DFT results

compound & space group & system & method & remark & result & measured \\
\hline
InS & P63/mmc & sheet, 3 layers & PBE+D3(BJ) & - & mean nearest-neighbor separation 2.533 angstrom; thickness excluding van der Waals radii 21.35 angstrom; mean spacing of neighbouring layers 8.084 angstrom & - \\
AlBN2 & Pm & S substituting for N (4-fold site), 1 in 16 & SevenNet-l3i5 (machine-learned potential) & doubtful & ΔE$_{sub}$ 0.99 eV & - \\
BiSeI(010) & Pnma, No. 62 & film thickness 8.5 Å & HSE06@PBE & - & calculated direct gap E$_g$,dir 2.777 eV & BiSeI (Pnma): smallest direct gap = 1.39 eV (film, room-temperature photoluminescence peak) \\
CdBrCl & Cm, No. 8 & - & PBE+D3(BJ) & - & highest zone-center phonon frequency of the computed cell 206.7 cm^-1; enthalpy of mixing ΔH$_{mix}$ from the R$\bar{3}$m end members CdCl$_2$ and CdBr$_2$ 2.284 meV per atom & - \\
Si$_3$C(110) & Imm2, No. 44 & film thickness 9.7 Å & r2SCAN meta-GGA & - & mean nearest-neighbor separation 1.876 angstrom; separation of the film's two opposite outermost atomic planes 9.001 angstrom; minimum nearest-neighbour distance 1.777 angstrom & - \\
PbWO$_4$ & C2/c, No. 15 & neutral tungsten-on-lead antisite (W$_\text{Pb}$), 24-atom supercell, referenced to the pure elements & DFT (PBEsol) & doubtful: it includes the strain energy of another functional's geometry & formation energy 3.94 eV & - \\
Ta$_4$N$_5$ & I4/m, No. 87 & neutral vacancy on the tantalum sublattice (V$_\text{Ta}$), supercell size: 36 atoms, chemical potential limit: Ta-rich & DFT (PBEsol) & - & formation energy 2.79 eV & - \\
ScGaIn$_2$O$_6$ & R3, No. 146 & - & DFT-LDA & - & electron effective mass m* 0.30 m₀ & - \\